Formula, Space group, System, experiment, Theory, Remark, Formation energy per atom [eV per atom]
MgCdZn₆O₈, Cm, -, -, DFT-PBEsol, -, -1.57
PbSiAs₂, R3m, -, -, DFT (LDA), doubtful: it includes the strain energy of another functional's geometry, 0.14
Si₃Ge₂Sn, Imm2, -, -, MACE-MPA-0 (machine-learned potential), -, 0.08
BaSn₃, P6₃/mmc, -, formation enthalpy -194.6 kJ/mol, DFT-PBEsol, -, -0.53
ZrSnS₂Se₂, Pm, -, -, optB86b-vdW, doubtful: it includes the strain energy of another functional's geometry, -0.93
C54 TiSi₂, -, -, "formation enthalpy -170.9 kJ/mol, or -0.5904 eV/atom (powder, high-temperature calorimetry)", DFT-PBE, doubtful: it includes the strain energy of another functional's geometry, -0.55
RuNiAl₂, P4/mmm, -, -, vdW-DF-cx, doubtful: it includes the strain energy of another functional's geometry, -0.67
CoCu₃, R3̄m, -, -, DFT-PBEsol, -, 0.08
Ga₃Al₃AsP₅, Cm, -, -, AM05, doubtful: it includes the strain energy of another functional's geometry, -0.44
Bi₄Sb₂Se₉, -, ultrathin sheet, -, PET-OMAD-S (machine-learned potential), -, -0.33
Si4SnGe3, P21/m, -, -, SCAN, doubtful: it includes the strain energy of another functional's geometry, 0.09
HfSnO₄, Cmmm, -, -, DFT-PBEsol, doubtful: it includes the strain energy of another functional's geometry, -2.63
HfVTe4, P2/m, -, -, PET-OMat-S (machine-learned potential), doubtful: it includes the strain energy of another functional's geometry, -0.53
spinel CdAl₂O₄, -, -, "formation enthalpy -1917 kJ/mol (298 K, Kubaschewski's thermochemical tables)", SevenNet-0 (machine-learned potential), -, -2.46
Hg₃Zn₂SeTe₄, Cm, -, -, PET-OMat-S (machine-learned potential), -, -0.29
GaAlB3N5, R3m, -, -, DFT-PBE, doubtful: it includes the strain energy of another functional's geometry, -0.71
BaFe₂PAs, I4mm, -, -, DFT-PBEsol, -, -0.77
α-SnS, Pnma, -, formation enthalpy -100 kJ/mol (298 K), PET-OMAD-S (machine-learned potential), -, -0.50
Cu₂Ti₃CrS₈, R3̄m, -, -, SevenNet-0 (machine-learned potential), -, -1.05
Hf₂ScN₃, Immm, -, -, DFT-r2SCAN, doubtful: it includes the strain energy of another functional's geometry, -2.13
GeSi₂, C2/c, -, -, DFT-PBE, -, 0.03
In₂AlGaAs₃Sb, Pm, -, -, PET-MAD-S 1.6 (machine-learned potential), -, -0.35
GeSi₁₃, R3m, -, -, MACE-MPA-0 (machine-learned potential), -, 0.00
ZrTiSe2Te2, Pm, -, -, PBE+D3(BJ), -, -1.01